C8H2O4Cl4 (P21/c): theory against experiment

Volume
- calculated, r2SCAN+rVV10: 13.49 Å³/atom
- experiment: 14.60 Å³/atom (296 K, diffraction)